DFT (r2SCAN) gives Li2O (Fm-3m) (+3% uniaxial strain along [001]) (remark: without LO-TO splitting) a highest phonon wavenumber at q = 0 (without LO–TO splitting) of 547 cm^-1. As measured, unstrained Li2O (antifluorite, Fm-3m) has a highest zone-centre phonon of 520 cm⁻¹ (powder, Raman spectroscopy).
DFT (r2SCAN) predicts that monoclinic GeSnS2Se2 (No. 6) has a calculated lowest direct band-gap energy E_dir of 0.712 eV.
r2SCAN+rVV10 gives monoclinic Mo2SSeTe2 (No. 6) (at the lattice parameters of Ti2SSeTe2) a lowest zone-center optical phonon frequency (negative if imaginary) of 97.01 cm^-1.
DFT (r2SCAN) predicts that Ga8Sb7P (F-43m) has a calculated density of 5.401 g cm⁻³, an average nearest-neighbor distance ⟨dNN⟩ of 2.573 Å, an a-axis lattice constant of 12.10 Å, an average nearest-neighbor distance around P (CN = 4) of 2.470 Å and an average nearest-neighbor distance around Sb (CN = 4) of 2.643 Å.
rVV10 predicts that trigonal MnSeF (No. 156) (sheared by +0.75% between the [11-20] and [1-100] axes) has a magnetization M of 1.3 μB/atom.
DFT (r2SCAN) predicts that Sr5MgS6 (C2/m) (+2.4% uniaxial strain along [010], other dimensions held) has a calculated band gap of 3.0 eV.
DFT (r2SCAN) predicts that monoclinic Ba2Sr4Se3Te3 (No. 12) has an average electronic part of the relative permittivity of 5.080 and a n∞ (orientational average) of 2.254.
hybrid DFT (HSE06) gives hexagonal RuAl5 (No. 189) a mean atomic volume of 15 A^3/atom.
hybrid DFT (HSE06) predicts that hcp Ti (sheared by +4.5% between the [11-20] and [1-100] axes) has a lowest zone-center optical phonon frequency (negative if imaginary) of 44.95 cm^-1.
PET-MAD-S 1.6+D3(BJ) (machine-learned potential) predicts that rhombohedral CdHgZn2Se4 (No. 160) has a K0 of 55 GPa.
DFT-LDA predicts that tetragonal In2Al2AsSb3 (No. 115) has a harmonic average of the effective mass of holes over crystal directions of 0.080 m_e.
DFT (PBEsol) gives BeCdGe2P4 (I-4) (remark: doubtful) an average electronic part of the relative permittivity of 12.03 and a n∞ (orientational average) of 3.469.
PET-OMat-S (machine-learned potential) predicts that orthorhombic MgTiN2 (No. 62) has a lattice thermal conductivity (κxx + κyy + κzz)/3 at 300 K of 17.25 W m⁻¹ K⁻¹ and a κl,avg (300 K, no isotope scattering) of 17.52 W m⁻¹ K⁻¹.
PET-OMAD-S (machine-learned potential) gives orthorhombic Zn4SnS3Se2 (No. 44) a lowest zone-center optical phonon frequency (negative if imaginary) of -63.62 cm^-1.
evGW0@r2SCAN gives rhombohedral CaSe (No. 160) a calculated band gap of 4.0 eV. Experimentally, CaSe (NaCl type, Fm-3m) has a band gap of 3.85 eV (single crystal, 2 K, indirect, X conduction band to Gamma valence band).
DFT-LDA gives hexagonal Ge3C (No. 186) a mean atomic volume of 17 A^3/atom.
r2SCAN+rVV10 predicts that rhombohedral MnCuF6 (No. 148) (at the lattice parameters of MnAgF6) has a magnetization M of 0.5 μB/atom.
DFT (PBEsol) gives trigonal Rh3Zn2Sb (No. 164) a lowest zone-center optical phonon frequency (negative if imaginary) of 110.6 cm^-1.
rev-vdW-DF2 predicts that h-BN (uniaxial [11-20] strain of +0.5%) has a mean atomic volume of 9 A^3/atom. As measured, unstrained BN (P63/mmc) has a volume of 9.04 Å³/atom (diffraction).
HSE06+BSE gives tetragonal Mg5Zn2O7 (No. 139) a binding energy of the lowest zero-momentum exciton of 0.522 eV, an energy of the first bright exciton of 4.912 eV and a n_BSE(589 nm) of 1.856.
DFT (PBEsol) gives trigonal GaAlPN (No. 156) a K0 of 110 GPa.
PET-MAD-S 1.6 (machine-learned potential) predicts that orthorhombic SiTeS (No. 24) has a mean atomic volume of 28 A^3/atom.
DFT (PBEsol) predicts that tetragonal RuCoNiAl3 (No. 99) (-2% (001) biaxial strain) has a mean atomic volume of 12 A^3/atom.
HISS predicts that trigonal LaCoPoO6 (No. 149) (+4.5% (0001) biaxial strain) has a calculated band gap of 3.1 eV.
PET-OMAD-S (machine-learned potential) predicts that zircon-type YVO4 (uniaxial [001] strain of +1.5%) has a lattice thermal conductivity (κxx + κyy + κzz)/3 at 300 K of 6.333 W m⁻¹ K⁻¹, a κL (⊥ c, 300 K) of 5.302 W m⁻¹ K⁻¹, a c-axis phonon thermal conductivity κph at T = 300 K of 8.394 W m⁻¹ K⁻¹ and a κl,avg (300 K, no isotope scattering) of 6.342 W m⁻¹ K⁻¹. Measurements on unstrained YVO4 (I41/amd) find a thermal conductivity of 8.9 W/(m K) (in the basal plane, 295 K, quasi-one-dimensional flash method) and a thermal conductivity of 12.1 W/(m K) (along c, 295 K, quasi-one-dimensional flash method).
SG4 gives trigonal RbLi2ScAs2 (No. 164) (remark: doubtful) a static relative permittivity of 27.
HSE06+D3(BJ) predicts that NbOIBr (P1) has a calculated band gap of 1.8 eV.
DFT (PBEsol) predicts that tetragonal LuSi2TaO8 (No. 82) (remark: without LO-TO splitting) has a highest phonon wavenumber at q = 0 (without LO–TO splitting) of 868 cm^-1.
HSE12s+SOC gives orthorhombic LaPd2Al (No. 59) a calculated band gap of 0.0 eV.
hybrid DFT (HSE06) predicts that MgCd3Zn2Se6 (P3m1) (+2.4% biaxial strain in the (11-20) plane, other dimensions held) has a calculated band gap of 1.6 eV.
OFR2 gives monoclinic La2Fe2AlSiC (No. 8) an electronic density of states near the Fermi level (within about 0.4 eV) of 0.519 states/eV per atom.
MACE-MPA-0 (machine-learned potential) predicts that tetragonal LaIn2O4I (No. 123) (remark: doubtful: the cell is unstable against strain in DFT) has a C11 of 176.5 GPa, a C12 of 71.95 GPa, a C13 of 33.13 GPa, a C33 of 94.25 GPa and a C44 of -18.65 GPa.